compound, symmetry, theory, result, observed
CsGeBrF2, P21/m, r2SCAN+rVV10, effective hole mass parallel to a 0.53 m₀; effective mass of holes in the b direction 12 m₀; out-of-plane hole effective mass (⊥ ab) 29 m₀, -
C11H10O3N2S, Cm, r2SCAN+rVV10, mean atomic volume 9.5 Å^3/atom, "volume = 10.10 Å³/atom (293 K, diffraction)"
Ca2Ni2Rh3B4, Fmmm, DFT (r2SCAN), K_0 169 GPa, -
MgAu3Sn, Pmmn, DFT (r2SCAN), mean atomic volume 20.0 Å^3/atom, -
PaSnN, P4/nmm, DFT (r2SCAN), spectral reflectance R(λ) at 450 nm 53 %; spectral reflectance R(λ) at 550 nm 54 %; spectral reflectance R(λ) at 633 nm 53 %; spectral reflectance R(λ) at 650 nm 53 %, -
CaAl2As2, R-3m, DFT (r2SCAN), formation enthalpy -0.82 eV atom⁻¹, -
YCrTiO5, Pbam, r2SCAN+U, K_0 176 GPa, -
CuTeSe2, Cm, r2SCAN+rVV10, shortest Cu–Se bond length 2.35 Å; shortest Te–Se bond length 2.50 Å, -
C9H8MnO6, P21, hybrid DFT (HSE06), computed min. direct gap 3.91 eV, -
La4Sn2O, I4/mmm, DFT (r2SCAN), mean interband ε″ (800–2500 nm) 20, -
Cs2SnI6, Fm-3m, GW (G0W0@HSE06), computed E_gap 1.77 eV, -
BaLaMnNbO6, P1, r2SCAN+U, electron effective mass for density of states calculations 6.8 m₀; N_c at 300 K 4.4e+20 cm⁻³; energy distance to the next-lowest conduction band with the same spin orientation 0.02 eV; hole effective mass 5.5 m₀; density of states effective mass of holes 6.1 m₀; hole effective density of states (Nv) at 300 K 3.8e+20 cm⁻³, -
Sc4CoNi2Zn, R-3m, DFT (r2SCAN), site-averaged Co spin moment (incl. induced contributions) 0.97 μ_B, -
LaNiAuSn2, P4/nmm, DFT (r2SCAN), elastic constant C11 153 GPa; elastic constant C12 50.6 GPa; elastic constant C13 82.6 GPa; elastic constant C33 139 GPa; elastic constant C44 36.6 GPa; elastic constant C66 34.0 GPa, -
Ag2Ga3Al3, C2/m, DFT (r2SCAN), computed E_gap 0.00 eV, -
Na2BiMoF8, P2/m, r2SCAN+U, electron effective mass for density of states calculations 0.87 m₀; N_c at 300 K 2e+19 cm⁻³; energy distance to the next-lowest conduction band with the same spin orientation 1.41 eV; hole effective mass 22 m₀; density of states effective mass of holes 19 m₀; hole effective density of states (Nv) at 300 K 2.1e+21 cm⁻³, -
Al2CrS4, P-1, r2SCAN shifted to the HSE06 gap, 589 nm refractive index along an indicatrix axis inclined at 31° to b 2.48; refractive index at 589 nm in a direction 42° from the a axis 2.57; 589 nm refractive index for polarization 39° off the c-axis 2.70, -
Cs2PbBrCl3, I4mm, r2SCAN+rVV10, mean atomic volume 39.3 Å^3/atom, -
Tl6AtBr5, C2/m, r2SCAN+rVV10, mean net atomic charge of Tl from Bader analysis 0.64 e; mean net atomic charge of At from Bader analysis -0.50 e; mean net atomic charge of Br from Bader analysis -0.67 e, -
GdOs2Si2, I4/mmm, DFT (r2SCAN), absorptive part of the interband relative permittivity at 0.5 eV 33; absorptive part of the interband relative permittivity at 0.75 eV 31; absorptive part of the interband relative permittivity at 1 eV 21; absorptive part of the interband relative permittivity at 1.25 eV 16; absorptive part of the interband relative permittivity at 1.5 eV 12; absorptive part of the interband relative permittivity at 2 eV 9.3, -
Rb3CoCl5, I4/mcm, r2SCAN+U+rVV10 shifted to the HSE06 gap, absorption threshold for vertical transitions at α = 1 μm⁻¹ 4.72 eV; computed absorption threshold measured from the band-gap energy 0.05 eV; absorption threshold for vertical transitions at α = 10 μm⁻¹ 4.88 eV; direct-transition absorption coefficient α(589 nm) 0.00 per μm; ideal solar cell efficiency for a 0.5 μm thick absorber with direct absorption only 0.0 %, -
C15H10F2O, P-1, r2SCAN+rVV10, hydrostatic pressure coefficient of the energy gap -169 meV/GPa; computed band-gap deformation potential dE_g/d ln V 2.00 eV; computed slope of the minimum direct gap vs. ln(V/V_0) 1.86 eV; bulk modulus 11.8 GPa, -
Sc2HfRh3, Cmmm, DFT (r2SCAN), N(E_F) with SOC 0.70 per eV per atom; atomisation energy per atom including spin-orbit effects 5.99 eV atom⁻¹, -
RhPd3B2, C2/m, DFT (r2SCAN), volume-normalised absorption cross-section of a small spherical particle in water over 400–700 nm 18 μm²/μm³; volume-normalised absorption cross-section of a small spherical particle in water over 700–1350 nm 5.6 μm²/μm³, -